First-principles data

| Crystal | Symmetry | System | Theory | Remark | Volume [A^3/atom] | lab value |
|---|---|---|---|---|---|---|
| Ta₄GaAlC₂ | P6̄m2, #187 | - | r2SCAN meta-GGA | - | 14 | - |
| AgCu₂PS₄ | Pmn2₁, #31 | biaxial ε∥ = -1.6%, (001) plane | PET-OMat-S (machine-learned potential) | - | 18 | - |
| TiCu4Al3 | I4/mmm | - | HSE06 hybrid DFT | doubtful: it relaxed to a cell whose proportions differ from the given one's by over 8% | 13 | - |
| Sc6Ga2N | Fm-3m | - | r2SCAN meta-GGA | - | 19 | - |
| ZnCd₄SSe₄ | Imm2, #44 | - | SCAN+rVV10 | - | 26 | - |
| Ga7NAs6 | R3 | - | PET-OMat-S (machine-learned potential) | - | 22 | - |
| Ti3Ta3C2N4 | P3m1 | - | DFT (PBEsol) | - | 10 | - |
| Y2Sc6N | Fm-3m | - | r2SCAN meta-GGA | - | 24 | - |
| WPtCu | P4/nmm, #129 | - | AM05 | - | 14 | - |
| ZrPb₂S₅Se | P3m1, #156 | - | rVV10 | - | 25 | - |
| LaYPtCu | Amm2, #38 | - | r²SCAN+SOC | - | 23 | - |
| hafnium(IV) oxide | C2/m, #12 | - | SevenNet-l3i5 (machine-learned potential) | - | 15 | HfO2 (P21/c): volume 11.53 Å³/atom (diffraction) |
| RhPd | I4₁/amd, #141 | - | r²SCAN+D3(BJ) | - | 14 | - |
| SnPbAuI₇ | P1, #1 | - | r2SCAN meta-GGA | - | 41 | - |
| L12 FePt3 | Pm-3m | - | HSE06 hybrid DFT | not the ground state | 15 | volume 14.42 Å³/atom (diffraction) |
| beta-Nb2N | P-31m | - | HSE06 hybrid DFT | - | 13 | - |
| Ni5AuSn6 | R-3 | at 4 GPa | PET-OMat-S (machine-learned potential) | - | 18 | - |
| Pb4SiGe3 | P3m1 | -1.5% biaxial strain in the (10-10) plane | DFT (PBEsol) | - | 30 | - |
| KTlHfF₆ | P312, #149 | - | vdW-DF3-opt2 | - | 20 | - |
| RbScGeCl₆ | P312, #149 | biaxial ε∥ = -2.25%, (101̄0) plane | DFT (PBEsol) | - | 30 | - |
| Zn5SSe3Te | Imm2 | - | DFT (PBEsol) | - | 23 | - |
| Cd₂ZnS₃ | P6₃mc, #186 | - | r²SCAN+rVV10 | - | 23 | - |
| HfSi₅C₆ | R3, #146 | biaxial ε∥ = +1.5%, (0001) plane | GFN1-xTB (tight binding) | - | 12 | - |
| PbSe | P21/m | at 1.5 GPa | DFT-LDA | - | 29 | PbSe (Fm-3m) at ambient pressure: volume 28.71 Å³/atom (diffraction) |